{"compound": "monoclinic Rb4HClBr2", "space_group": "P2/m", "system": "-1% uniaxial strain along [001]", "method": "r2SCAN+D4", "total energy per atom referenced to zero strain [meV per atom]": 0.169, "axial stress under uniaxial loading (tensile positive) [GPa]": -0.146}
{"compound": "triclinic Zn4Sn3GeN8", "space_group": "P1", "system": "at 10 GPa", "method": "DFT (PBEsol)", "remark": "without LO-TO splitting", "highest Γ-point phonon frequency [cm⁻¹]": 736}
{"compound": "WPt2Ni", "space_group": "I-4m2", "method": "HSE06 hybrid DFT", "density of states N(E) averaged over approximately EF ± 0.2 eV [states/eV per atom]": 0.445, "mean Fermi speed [10⁵ m/s]": 5.555}
{"compound": "rhombohedral MgCd6SeTe6", "space_group": "R3m", "method": "TM", "calculated band gap [eV]": 0.98}
{"compound": "awaruite (Ni3Fe)", "system": "-1.2% biaxial strain in the (001) plane", "method": "HSE06 hybrid DFT", "volume per atom [A^3/atom]": 11.1, "experimental value": "unstrained Ni3Fe (Pm-3m): volume = 11.14 Å³/atom (diffraction)"}
{"compound": "La2PtNiZn4", "space_group": "Amm2", "system": "on the lattice of La2PtAuZn4", "method": "HSE12", "density of states N(E) averaged over approximately EF ± 0.2 eV [states/eV per atom]": 0.421}
{"compound": "hexagonal Co6ZnGaGe4", "space_group": "P6/mmm", "method": "PET-OMat-S (machine-learned potential)", "remark": "without LO-TO splitting", "highest Γ-point phonon frequency [cm⁻¹]": 363}
{"compound": "trigonal BaSr2ZnSi2O8", "space_group": "P-3m1", "system": "-1.5% biaxial strain in the (11-20) plane", "method": "HSE06 hybrid DFT", "calculated band gap [eV]": 6.47}
{"compound": "RbMg4Sb3", "space_group": "R-3m", "method": "r2SCAN meta-GGA", "remark": "without LO-TO splitting", "highest Γ-point phonon frequency [cm⁻¹]": 309}
{"compound": "Ta2VC3", "space_group": "P4/mmm", "method": "r2SCAN meta-GGA", "lattice parameter a [Å]": 3.100, "unit-cell parameter c [Å]": 13.14, "density ρ [g/cm³]": 11.81, "average nearest-neighbor distance ⟨dNN⟩ [Å]": 2.146}
{"compound": "monoclinic Ti10CdIn", "space_group": "C2/m", "system": "-1% uniaxial strain along [100]", "method": "PET-OMAD-S (machine-learned potential)", "remark": "doubtful: it relaxed to a cell whose proportions differ from the given one's by over 8%", "volume per atom [A^3/atom]": 17.1}
{"compound": "monoclinic TiGeO4", "space_group": "P21/c", "method": "r2SCAN meta-GGA", "minimum nearest-neighbour distance for Ti [Å]": 1.940}
{"compound": "CuAg2Al", "space_group": "I4/mmm", "system": "on the lattice of CuAg2In", "method": "HSE06 hybrid DFT", "calculated band gap [eV]": 0.00}
{"compound": "triclinic Na2YAgI5Br", "space_group": "P1", "method": "DFT (PBEsol)", "remark": "without LO-TO splitting", "highest Γ-point phonon frequency [cm⁻¹]": 191}
{"compound": "trigonal Ga6PAs3Sb2", "space_group": "P3m1", "method": "DFT (PBEsol)", "volume per atom [A^3/atom]": 24.1}
{"compound": "trigonal RbBaSbCl6", "space_group": "P312", "method": "DFT-LDA", "remark": "doubtful: it relaxed to a cell whose proportions differ from the given one's by over 8%", "lowest zone-centre optic mode frequency (negative when imaginary) [cm⁻¹]": -37.83}